Within DFT (r2SCAN), Ba2GaMg [Cmcm, orthorhombic] is found to have a site moments (Ba) of 0.08 μB and a site moments (Ga) of -0.04 μB.

Within r2SCAN+U, elpasolite Cl6Cs2NaU is found to have a site moments (U) of 2.71 μB.

C8H24FeN2Se10Sn4 [I-4, tetragonal] was studied in r2SCAN+rVV10, where its site moments (Fe) equals 3.35 μB.

Within r2SCAN+U, CoLa5O16Re3 [P-1, triclinic] is found to have a site moments (Co) of 2.58 μB.

Within DFT (r2SCAN), Na3Np3HfS8 [R-3m] is found to have a site moments (Np) of 3.63 μB and a site moments (Hf) of 0.05 μB.

Ruddlesden-Popper FeO4Sr2 was studied in r2SCAN+U, where its site moments (Fe) equals 3.48 μB. In experiments on it, the ordered moment is 2.65 μB (for Fe, 1.8 K, neutron powder diffraction).

Within DFT (r2SCAN), Ga3Hf2Ru [P63/mmc, hexagonal] is found to have a site moments (Hf) of 0.18 μB and a site moments (Ru) of 0.05 μB.

Within DFT (r2SCAN), Ni9SrY2 [R-3m, rhombohedral] is found to have a site moments (Sr) of -0.03 μB and a site moments (Y) of -0.07 μB.

Within DFT (r2SCAN), Am3CmZr4O14 [R-3m] is found to have a site moments (Am) of 5.41 μB and a site moments (Cm) of -6.37 μB.

GeMnNi14 [P4/mmm, tetragonal] was studied in DFT (r2SCAN), where its site moments (Mn) equals 3.54 μB.

Within DFT (r2SCAN), Co4Hf5Ru [P4/mmm, tetragonal] is found to have a site moments (Ru) of 0.04 μB.

Within r2SCAN+rVV10, NaIn2NpBr6 [R3] is found to have a site moments (Np) of 3.75 μB.

Within DFT (r2SCAN), Ca6HN6Tc2 [R-3, rhombohedral] is found to have a site moments (Tc) of 0.10 μB.

Within DFT (r2SCAN), NbCo5 [F-43m] is found to have a site moments (Nb) of -0.52 μB.

Co2CrTi3 [Cmmm, orthorhombic] was studied in DFT (r2SCAN), where its site moments (Cr) equals 1.61 μB and its site moments (Co) equals 1.31 μB.

ZrNiRhPd [Pmmm] was studied in DFT (r2SCAN), where its site moments (Zr) equals -0.07 μB, its site moments (Ni) equals 0.47 μB, its site moments (Rh) equals 0.18 μB and its site moments (Pd) equals 0.09 μB.

Within DFT (r2SCAN), CrFe2Ge [I4/mmm, tetragonal] is found to have a site moments (Fe) of 2.62 μB, a site moments (Cr) of -2.94 μB and a site moments (Ge) of 0.05 μB.

Mn3ZnC2 [P63/mmc] was studied in DFT (r2SCAN), where its site moments (Zn) equals -0.10 μB and its site moments (C) equals -0.22 μB.

K3ScU2Se6 [C2/m] was studied in r2SCAN+rVV10, where its site moments (Sc) equals 0.11 μB and its site moments (U) equals 2.63 μB.

O6TaW [Fm-3m, cubic] was studied in DFT (r2SCAN), where its site moments (Ta) equals -0.03 μB, its site moments (W) equals -0.05 μB and its site moments (O) equals 0.18 μB.

LaO6RuSc [P312, trigonal] was studied in DFT (r2SCAN), where its site moments (Ru) equals 1.13 μB and its site moments (O) equals 0.06 μB.

Within r2SCAN+U, O12PdPu3Rb2 [R-3, rhombohedral] is found to have a site moments (Pd) of 0.05 μB and a site moments (Pu) of 1.97 μB.

Within r2SCAN+rVV10, Ca4InN [Cmcm, orthorhombic] is found to have a site moments (In) of -0.12 μB.

Within DFT (r2SCAN), Co4PdZr [F-43m, cubic] is found to have a site moments (Zr) of -0.41 μB, a site moments (Co) of 1.84 μB and a site moments (Pd) of 0.10 μB.

InNiRhZn [F-43m, cubic] was studied in DFT (r2SCAN), where its site moments (Ni) equals 0.15 μB and its site moments (Rh) equals 0.08 μB.

CaIrO6Rb2 [Fm-3m, cubic] was studied in DFT (r2SCAN), where its site moments (Ir) equals 0.31 μB and its site moments (O) equals 0.05 μB.

Ca2Ir3Ni [R-3m, rhombohedral] was studied in DFT (r2SCAN), where its site moments (Ni) equals -0.05 μB and its site moments (Ir) equals 0.22 μB.

Within DFT (r2SCAN), OPdTi3 [Pm-3m, cubic] is found to have a site moments (Ti) of 0.21 μB.

Al2MgNiRh4 [P4/mmm, tetragonal] was studied in DFT (r2SCAN), where its site moments (Ni) equals 1.19 μB and its site moments (Rh) equals 0.33 μB.

Within DFT (r2SCAN), Nb2Cr3Mn [R-3m] is found to have a site moments (Nb) of -0.20 μB and a site moments (Mn) of 2.53 μB.

Within r2SCAN+U, CrGaO6V2 [R3, rhombohedral] is found to have a site moments (Cr) of -2.36 μB.

Within r2SCAN+U, MgMn5Cr(PO4)6 [P1] is found to have a site moments (Cr) of 2.37 μB.